Calculated properties

formula, space group, case, experimental value, theory, remark, result
monoclinic AuPt5, C2/m, at p = 16 GPa, -, LDA, -, mean density of states in a window of roughly ±0.2 eV centred on E_F 1.425 states/eV per atom
rhombohedral TiNbN2, R-3m, -, -, r2SCAN, -, "mass density 6.920 g/cm3; mean nearest-neighbour (NN) spacing 2.140 angstrom; unit-cell parameter a 3.042 angstrom; c lattice constant 15.17 angstrom; ⟨d_NN⟩ (Nb site, 6-fold coordination) 2.213 angstrom"
tetragonal Nb3MoC4, I4/mmm, -, -, r2SCAN, -, mean density of states in a window of roughly ±0.2 eV centred on E_F 0.418 states/eV per atom; Voigt–Reuss–Hill shear modulus 203.3 GPa; VRH Young's modulus 503.2 GPa; second-order elastic constant C11 665.9 GPa; second-order elastic constant C12 155.7 GPa; second-order elastic constant C13 139.4 GPa
Hf2CS MAX phase, -, -, -, HSE06, -, calculated VBM–CBM gap 0.00 eV
cubic plutonium selenide, Pm-3m, -, -, r2SCAN, doubtful; without LO-TO splitting, ω_max(Γ) 115 cm-1
trigonal ordered SnS1.25Te0.75, P3m1, [1-100] axis strained uniaxially by +2%, -, HSE06+D3(BJ), -, calculated VBM–CBM gap 0.00 eV
tetragonal IrPtAg2Al4, P4mm, [100] axis strained uniaxially by +1.5%, -, r2SCAN+SOC, -, mean density of states in a window of roughly ±0.2 eV centred on E_F 0.279 states/eV per atom; strain energy per atom 1.388 meV per atom; uniaxial stress σ (positive in tension) 1.740 GPa
tetragonal FePt2Ni, P4/mmm, "+1.5% biaxial strain in (001), no Poisson relaxation", -, HSE06, -, calculated VBM–CBM gap 0.00 eV
trigonal PbGeSeO6, P312, -, -, MACE-MPA-0 (machine-learned potential), -, lowest Γ-point phonon frequency excluding acoustic modes (imaginary reported as negative) 73.17 cm-1
trigonal Sr3Mg2Ag2As4, P-3m1, -, -, r2SCAN+rVV10, doubtful, electron effective mass m* 0.06 m0
monoclinic Ag2Au6GaSb, C2, -, -, PBEsol, -, volume per atom 17.6 A^3/atom
tetragonal Pb3GeSe4, I4/mmm, -, -, LAK, -, enthalpy of formation -0.50 eV per atom
orthorhombic C2N2Se, Cmce, -, -, HISS, -, calculated minimum direct band gap 5.481 eV
orthorhombic MgGa2Te4, Ama2, -, -, revTPSS, doubtful: it includes the strain energy of another functional's geometry, enthalpy of formation -0.44 eV per atom
tetragonal Zr5Cu3, P4/mmm, biaxially strained by +0.5% in the (001) plane, -, r2SCAN, -, volume per atom 18.9 A^3/atom
RbCaVI2Cl4, C2, spins ferromagnetic, -, PBEsol, -, largest on-site spin moment 1.855 Bohr magnetons
Ti2AlC MAX phase, -, [1-100] axis strained uniaxially by -3%, -, MS-PBEl, -, mean density of states in a window of roughly ±0.2 eV centred on E_F 0.360 states/eV per atom; strain energy per atom 12.19 meV per atom; uniaxial stress σ (positive in tension) -9.310 GPa
tetragonal SrNiMnGe2, I-4m2, constrained to the SrPdMnGe2 lattice, -, PBEsol, -, mean density of states in a window of roughly ±0.2 eV centred on E_F 0.576 states/eV per atom; spin polarization ratio near the Fermi energy 12.81 %; largest on-site spin moment 2.986 Bohr magnetons; magnetocrystalline anisotropy energy E_MCA (positive favors an easy axis) 0.025 meV per atom; MAE density (easy axis if positive) 0.206 MJ/m³; m_L (most magnetic element) 0.007 Bohr magnetons
L12 zirconium trialuminide, -, -, ZrAl3 (I4/mmm): volume = 17.26 Å³/atom (diffraction), PBEsol, -, volume per atom 16.9 A^3/atom
tetragonal MnNi2Al3, P4/mmm, -, -, SevenNet-l3i5 (machine-learned potential), not the ground state, lowest Γ-point phonon frequency excluding acoustic modes (imaginary reported as negative) 119.6 cm-1
orthorhombic Hf2TiVO8, Pmmm, -, -, SOGGA, -, spin polarization ratio near the Fermi energy 96.36 %; largest on-site spin moment 0.941 Bohr magnetons
MgV3N, Pm-3m, -, -, r2SCAN, -, incompressibility 199 GPa
PdPtSi, P4/nmm, -, -, HSE06, -, mean density of states in a window of roughly ±0.2 eV centred on E_F 0.206 states/eV per atom
Ti2Mo8AlNi, P-1, at 3 GPa, -, HISS, -, calculated VBM–CBM gap 0.00 eV
cubic MnAu3, Pm-3m, -, -, revTPSS, not the ground state, volume per atom 16.6 A^3/atom
tetragonal Au9AlSn2, P4/mmm, -, -, N12, -, enthalpy of formation -0.10 eV per atom
tetragonal Ti3FeRh2, P4/mmm, -, -, LDA, -, enthalpy of formation -0.68 eV per atom
tetragonal UMn2Ge2, I4/mmm, biaxially strained by +2.4% in the (001) plane, -, HISS, -, mean density of states in a window of roughly ±0.2 eV centred on E_F 0.244 states/eV per atom; spin polarization ratio near the Fermi energy -11.36 %; largest on-site spin moment 4.245 Bohr magnetons
monoclinic NaCrHfTe4, Cm, opposite spins on successive (110) layers, -, r2SCAN, -, largest on-site spin moment 3.260 Bohr magnetons; energy difference ΔE relative to the ferromagnetically initialised solution 25.04 meV per Cr atom
orthorhombic Pd4CdAg2, Immm, -, -, SevenNet-0 (machine-learned potential), without LO-TO splitting, ω_max(Γ) 171 cm-1
rock-salt RbF, Fm-3m, +2% uniaxial strain along [001], "unstrained RbF (rock salt, Fm-3m): density = 3.843 g/cm³ (300 K, X-ray density)", PBEsol, -, mass density 3.881 g/cm3; mean nearest-neighbour (NN) spacing 2.795 angstrom; shortest Rb nearest-neighbour distance 2.795 angstrom; largest Rb–ligand distance in the first coordination shell 2.861 angstrom; average lateral strain -0.342 %
NiAs-type BaO, P63/mmc, "-2.4% biaxial strain in the (11-20) plane, other dimensions held", -, HSE06, -, mean nearest-neighbour (NN) spacing 2.672 angstrom; shortest Ba nearest-neighbour distance 2.672 angstrom; largest Ba–ligand distance in the first coordination shell 2.700 angstrom